Q: What does r2SCANh give for Se substituting for Br in Cs2SCl4Br2 (I4/mmm) (1 in 8) (remark: doubtful: the run may have ended in a false, metastable or unconverged electronic or spin state)?
A: The calculated max. energy gap near E_F is 1.862 eV and the calculated occupied-unoccupied gap is 0.000 eV.

Task: estimate the HLE17 result for a neutral tellurium-on-cadmium antisite (site 2 of 6) in trigonal Cd6S2SeTe3 (P3m1, trigonal) (periodic cell with 36 atoms).
Answer: calculated max. energy gap near E_F 0.913 eV and calculated occupied-unoccupied gap 0.913 eV

Q: What does hybrid DFT (HSE06) give for a neutral Ir interstitial in Sc6IrO12 (R-3) (38-atom cell)?
A: The calculated max. energy gap near E_F is 1.515 eV, the calculated occupied-unoccupied gap is 1.203 eV, the total spin magnetic moment of the cell is 1 μ_B and the largest local magnetic moment (spin contribution) is 0.744 μ_B.

Task: estimate the B3PW91 result for a neutral copper interstitial defect in tetragonal Cs3PdH5 (P4/mbm, tetragonal) (periodic cell with 36 atoms).
Answer: calculated max. energy gap near E_F 2.302 eV, total spin magnetic moment of the cell 1 μ_B and largest local magnetic moment (spin contribution) 0.203 μ_B

Experiment gives undoped GeSe2 (P21/c) a band gap of 2.74 eV (at an unstated temperature).
Task: estimate the hybrid DFT (HSE06) result for Cr substituting for Ge in GeSe2 (I-42d) (1 in 10).
Answer: calculated max. energy gap near E_F 1.304 eV, calculated occupied-unoccupied gap 1.304 eV, total spin magnetic moment of the cell 2 μ_B and largest local magnetic moment (spin contribution) 2.525 μ_B

Experiment gives undoped CsAgCl2 (Cmcm) a band gap of 4.17 eV (powder, UV-vis absorption).
Task: estimate the DFT-PBEsol result for a neutral copper interstitial defect in tetragonal CsAgCl2 (P4/nmm, tetragonal) (periodic cell with 32 atoms).
Answer: calculated max. energy gap near E_F 1.601 eV and calculated occupied-unoccupied gap 0.000 eV

Experiment gives undoped Cu2HgSnSe4 (stannite, I-42m) a band gap of 0.17 eV (300 K, direct).
Q: What does MS2 give for a zirconium dopant on a copper site in stannite Cu2HgSnSe4 (25% Zr-doped)?
A: The calculated max. energy gap near E_F is 0.478 eV and the calculated occupied-unoccupied gap is 0.000 eV.

Task: estimate the B3PW91 result for a neutral cadmium vacancy in tetragonal TlCdF2Cl (P4mm, tetragonal) (periodic cell with 30 atoms).
Answer: calculated max. energy gap near E_F 3.000 eV and calculated occupied-unoccupied gap 3.000 eV

In the lab, undoped Lu2O2S (P-3m1) shows a band gap of 4.48 eV (powder, diffuse reflectance).
Task: estimate the r2SCAN+D4 result for a nitrogen dopant on an oxygen site in trigonal Lu2O2S (P-3m1, trigonal) (1 in every 12 substituted).
Answer: calculated max. energy gap near E_F 2.635 eV and calculated occupied-unoccupied gap 0.562 eV

In experiments on undoped In2S3 (I41/amd), the band gap is 2.1 eV.
Task: estimate the hybrid DFT (HSE06) result for an arsenic dopant on a sulfur site (site 1 of 3) in beta-In2S3 (1 in every 24 substituted) (remark: doubtful: a missing or small moment may come from starting with too little spin, or none).
Answer: calculated max. energy gap near E_F 1.013 eV, calculated occupied-unoccupied gap 0.000 eV, total spin magnetic moment of the cell 0.000 μ_B and largest local magnetic moment (spin contribution) 0.000 μ_B

Q: What does B3LYP give for a zinc dopant on a mercury site in stannite Cu2HgSnTe4 (1 in every 4 substituted)?
A: The calculated max. energy gap near E_F is 0.607 eV and the calculated occupied-unoccupied gap is 0.607 eV.

Task: estimate the DD-RSH-CAM result for a neutral oxygen interstitial defect in trigonal RbPbSbCl6 (P312, trigonal) (periodic cell with 27 atoms) (remark: doubtful: the step to a band edge, which was taken from another method's bands, may not hold here).
Answer: calculated max. energy gap near E_F 5.238 eV and calculated occupied-unoccupied gap 5.238 eV

Q: What does r2SCAN+D3(BJ) give for a neutral antimony vacancy (site 1 of 2) in tetragonal Zr3Pd4Sb4 (I-42m, tetragonal) (periodic cell with 33 atoms) (remark: doubtful: the moment doesn't fit the electron count, so bands are partly filled on this k-mesh)?
A: The calculated max. energy gap near E_F is 0.343 eV and the calculated occupied-unoccupied gap is 0.000 eV.

Q: What does DD-RSH-CAM give for a bismuth dopant on a tellurium site (site 1 of 3) in monoclinic Sr6SeTe5 (C2/m, monoclinic) (1 in every 15 substituted) (remark: doubtful)?
A: The calculated max. energy gap near E_F is 1.188 eV.

Q: What does DD-PBE0 give for an antimony dopant on a phosphorus site (next to 1 Al and 3 Ga) in orthorhombic ordered Ga0.75Al0.25P (I212121, orthorhombic) (1 in every 16 substituted)?
A: The calculated max. energy gap near E_F is 1.937 eV and the calculated occupied-unoccupied gap is 1.937 eV.

When Pb3O4 (P42/mbc) is measured, the band gap is 2.1 eV (n-type).
Q: What does DFT-PBEsol give for a chromium dopant on a lead site (6-fold site) in minium (Pb3O4) (1 in every 12 substituted) (remark: doubtful)?
A: The calculated max. energy gap near E_F is 0.222 eV.

Q: What does hybrid DFT (HSE06) give for the neutral lithium self-interstitial in tetragonal KLiZnTe2 (I-4m2, tetragonal) (periodic cell with 25 atoms)?
A: The calculated max. energy gap near E_F is 2.092 eV and the calculated occupied-unoccupied gap is 0.000 eV.

Q: What does hybrid DFT (HSE06) give for tetragonal Tl2PdBr4 (P4/mmm, tetragonal) (remark: doubtful)?
A: The calculated max. energy gap near E_F is 1.672 eV.

Q: What does DFT (r2SCAN) give for a zinc dopant on a cadmium site in tetragonal MgCdHg2Te4 (P-42m, tetragonal) (1 in every 4 substituted)?
A: The calculated max. energy gap near E_F is 0.694 eV and the calculated occupied-unoccupied gap is 0.694 eV.

Q: What does TASK give for a sheet of Bi2In2Sb2Te9?
A: The calculated max. energy gap near E_F is 0.694 eV and the calculated occupied-unoccupied gap is 0.694 eV.

Q: What does TASK give for a sulfur dopant on a phosphorus site in monoclinic Cd2Si2PAs3 (C2, monoclinic) (1 in every 4 substituted)?
A: The calculated max. energy gap near E_F is 1.594 eV and the calculated occupied-unoccupied gap is 0.000 eV.

Measurements on undoped Zn0.5Mg0.5Ga2O4 (alloy, spinel, Fd-3m) find an optical gap of 4.75 eV (single crystal, 298 K, direct, from α² extrapolation, optical absorption).
Q: What does optB88-vdW give for a neutral gallium-on-magnesium antisite in rhombohedral MgZnGa4O8 (R3m, rhombohedral) (periodic cell with 56 atoms)?
A: The calculated max. energy gap near E_F is 2.197 eV and the calculated occupied-unoccupied gap is 0.000 eV.

Q: What does hybrid DFT (HSE06) give for a neutral selenium vacancy (next to 1 Cu, 2 Sc and 1 Zr) in orthorhombic ScCuZrSe4 (Imma, orthorhombic) (periodic cell with 28 atoms)?
A: The calculated max. energy gap near E_F is 0.665 eV and the calculated occupied-unoccupied gap is 0.000 eV.

Q: What does DFT (LDA) give for a neutral cesium vacancy in triclinic CsCl2 (P-1, triclinic) (periodic cell with 30 atoms)?
A: The calculated max. energy gap near E_F is 2.109 eV and the calculated occupied-unoccupied gap is 0.069 eV.

Q: What does M05-2X give for ScIn6GaN8 (C2/m)?
A: The calculated max. energy gap near E_F is 4.849 eV and the calculated occupied-unoccupied gap is 4.849 eV.

Task: estimate the r2SCAN+D3(BJ) result for a gallium dopant on a mercury site in monoclinic Hg2As3Br (C2/c, monoclinic) (1 in every 12 substituted).
Answer: calculated max. energy gap near E_F 1.126 eV and calculated occupied-unoccupied gap 0.000 eV

Task: estimate the hybrid DFT (HSE06) result for a fluorine dopant on a chlorine site (1-fold site) in monoclinic Rb2PdHg2Cl8 (C2/m, monoclinic) (1 in every 16 substituted).
Answer: calculated max. energy gap near E_F 3.532 eV and calculated occupied-unoccupied gap 3.532 eV

Task: estimate the hybrid DFT (HSE06) result for a gallium dopant on a mercury site in tetragonal MgCd2HgTe4 (I-42m, tetragonal) (1 in every 4 substituted) (remark: doubtful).
Answer: calculated max. energy gap near E_F 1.113 eV, total spin magnetic moment of the cell 0.500 μ_B and largest local magnetic moment (spin contribution) 0.135 μ_B

In the lab, undoped LaBr3 (P63/m) shows an optical gap of 5.4 eV (10 K, synchrotron luminescence excitation spectra).
Task: estimate the DFT-PBEsol result for a neutral bromine vacancy in hexagonal LaBr3 (periodic cell with 24 atoms).
Answer: calculated max. energy gap near E_F 2.989 eV and calculated occupied-unoccupied gap 0.169 eV

Q: What does DFT-PBEsol give for an aluminum dopant on a germanium site (site 1 of 3) in monoclinic Ge5Si7 (P2, monoclinic) (1 in every 10 substituted)?
A: The calculated max. energy gap near E_F is 0.299 eV and the calculated occupied-unoccupied gap is 0.000 eV.

Task: estimate the hybrid DFT (HSE06) result for Si substituting for Ga in GaB4As5 (Cm) (1 in 5).
Answer: calculated max. energy gap near E_F 1.051 eV and calculated occupied-unoccupied gap 0.000 eV

Measurements on In0.5Al0.5N (alloy, wurtzite, P63mc) find an optical gap of 2.56 eV (film, sputtered on sapphire, degenerate n-type 10^20-10^21 cm-3, Burstein-Moss shifted).
Task: estimate the r2SCAN+rVV10 result for a zinc dopant on an aluminum site (site 2 of 3) in monoclinic ordered In0.5Al0.5N (Cm, monoclinic) (1 in every 8 substituted).
Answer: calculated max. energy gap near E_F 1.486 eV and calculated occupied-unoccupied gap 0.000 eV